Computed values

[DFT-PBEsol] gamma-Ba4Ta2O9 in P63/m, +2.4% biaxial strain in the (0001) plane, other dimensions held: calculated minimum direct band gap = 4.076 eV
[HSE06@PBE] RbSO2F in P21/m, +2% biaxial strain in the (001) plane, other dimensions held: calculated minimum direct band gap = 5.772 eV
[DFT-PBEsol] CsH2PO3Te in Cm: calculated minimum direct band gap = 2.671 eV
[HSE06@PBE] GaIn2BN4 in Pm: calculated minimum direct band gap = 1.383 eV
[GW (G₀W₀@PBE)] MgTiO3 (magnesium titanium oxide) in P4mm, on the lattice of MgHfO3: calculated minimum direct band gap = 5.393 eV; vs experiment: unstrained MgTiO3 (R-3): band gap 3.7 eV (298 K)
[DFT-HSE06] ordered Sn0.5Ge0.5Sb2Te4, sheet, -0.8% uniaxial strain in its plane, at right angles to a shortest lattice vector: calculated minimum direct band gap = 0.549 eV
[GW (G₀W₀@PBE)] Sb2Se2Te in R-3m: calculated minimum direct band gap = 0.309 eV
[HSE06@PBE] Al2InGa3N6 (aluminum indium gallium nitride) in P31m: calculated minimum direct band gap = 3.350 eV
[DFT-HSE06] GeSb2Se2Te2, sheet: calculated minimum direct band gap = 0.491 eV
[LAK] Ga5AlAsSb5 in Cm (remark: doubtful: the gap is so narrow that the bands may be crossed or inverted): calculated minimum direct band gap = 0.143 eV
[GW (G₀W₀@PBE)] cassiterite (SnO2): calculated minimum direct band gap = 2.457 eV; vs experiment: band gap 3.6 eV (300 K, optical)
[DFT-PBE] RbLaZr2S6 in P4/mmm: calculated minimum direct band gap = 0.643 eV